Computed values

PET-OMat-S (machine-learned potential) gives Cu2SiO4 (I-42m, #121) an atomic volume of 11.8 Å^3/atom. DFT-PBEsol gives InGaN2 (Cm, #8) (-0.75% equibiaxial strain in (010)) a directionally averaged hole effective mass (harmonic mean) of 0.195 m_e, a strain energy per atom of 1.469 meV/atom and a half-trace of the in-plane stress tensor (compression negative) of -2.227 GPa. HSE06@PBE predicts that a free-standing 2D crystal of In3Al2GaSe6 (+0.75% uniaxial strain along the shortest lattice vector) has a calculated Eg of 2.33 eV. DFT-PBE gives HfZrNb2O8 (P2/m) (-1.6% uniaxial strain along [001]) a cell parameter a of 6.226 Å, a b-axis lattice constant of 3.589 Å, a unit cell dimension c of 6.095 Å, a theoretical density of 7.549 g cm⁻³, an average nearest-neighbour interatomic distance of 2.163 Å and a minimum first-shell distance around Nb of 2.143 Å. DFT-PBE gives GeSnO4 (P21/m) a calculated Eg of 1.16 eV. r2SCAN+D3(BJ) gives PbHgTe2 (R3m, #160) (+3.6% biaxial (0001) strain at constant perpendicular cell length) an average nearest-neighbour interatomic distance of 2.939 Å, a minimum first-shell distance around Hg of 2.791 Å and a maximum first-shell bond length around mercury of 3.162 Å. DFT-HSE06 predicts that WSTe (P3m1, #156) (fixed HfSTe cell) has a calculated Eg of 0.00 eV. DFT-PBE gives lead zirconate (Amm2, #38) (remark: without LO-TO splitting) a highest phonon wavenumber at q = 0 (without LO–TO splitting) of 531 1/cm. SevenNet-0 (machine-learned potential) predicts that KP2 (Fd-3m) has a minimum optical phonon frequency ω_min at the Γ point (imaginary modes negative) of -474.6 1/cm. PBE+D3(BJ) gives Ga4TeSeS2 (P3m1, #156) a calculated minimum vertical band gap of 0.384 eV. DFT-PBE predicts that B2 cobalt monosilicide (fixed CoAl cell) has a net magnetization of 0.33 μB/atom. DFT-PBEsol gives rocksalt germanium carbide (remark: without LO-TO splitting) a highest phonon wavenumber at q = 0 (without LO–TO splitting) of 205 1/cm. PBE+D3(BJ) gives VSnSe4 (P-3m1) (on the lattice of TaSnSe4) a density of states within about 0.2 eV of the Fermi energy of 0.434 states/eV per atom, a degree of spin polarisation around EF of 69.75 % and a largest on-site spin moment of 1.290 μ_B. DFT (LDA) gives Ba2SrSn3O9 (P-3m1, #164) a directionally averaged hole effective mass (harmonic mean) of 0.989 m_e. HSEsol predicts that Ba2Mn2OSe2F2 (I4/mmm, #139) (FM ordering) (remark: doubtful: the step to a band edge, which was taken from another method's bands, may not hold here) has a calculated Eg of 2.32 eV. DFT-PBEsol predicts that TaSbO5 (Pmc21) has an incompressibility of 196 GPa. DFT-PBEsol predicts that Pt2Ni2GeSi3 (Pm) (-1.6% biaxial strain in the (001) plane) has a maximum first-shell bond length around platinum of 2.957 Å and an out-of-plane strain ε⊥ for the (001) orientation of 1.817 %. PET-MAD-S 1.6 (machine-learned potential) predicts that CdHgSTe (Pmm2, #25) (+0.5% equibiaxial strain in (001)) has a strain energy per atom of 0.194 meV/atom and a half-trace of the in-plane stress tensor (compression negative) of 0.202 GPa. DFT (LDA) gives LiLa4AgO8 (Cmmm, #65) an atomic volume of 13.0 Å^3/atom. DFT-PBE gives GaAlNP (Pmm2, #25) (remark: without LO-TO splitting) a highest phonon wavenumber at q = 0 (without LO–TO splitting) of 547 1/cm. DFT-PBE gives HfTi2VO8 (Cm, #8) (-3% equibiaxial strain in (001)) (remark: doubtful) a strain energy per atom of 22.22 meV/atom. As measured, LaScO3 (Pnma) at ambient pressure has a band gap of 6.0 eV (onset of optical conductivity). GW (G0W0 from PBE) predicts that lanthanum scandate (P3m1, #156) (at a pressure of 8 GPa) has a calculated Eg of 5.48 eV. DFT-r2SCAN predicts that CrFeCo2N4 (Cm, #8) (-0.5% equibiaxial strain in (001)) has a cell parameter a of 9.877 Å, a b-axis lattice constant of 2.987 Å, a unit cell dimension c of 5.236 Å, a theoretical density of 6.145 g cm⁻³, an average nearest-neighbour interatomic distance of 1.799 Å and a minimum first-shell distance around N of 1.757 Å. PBEsol0 gives Li2TaNbO6 (R3, #146) (at a pressure of 4 GPa) a calculated Eg of 5.82 eV.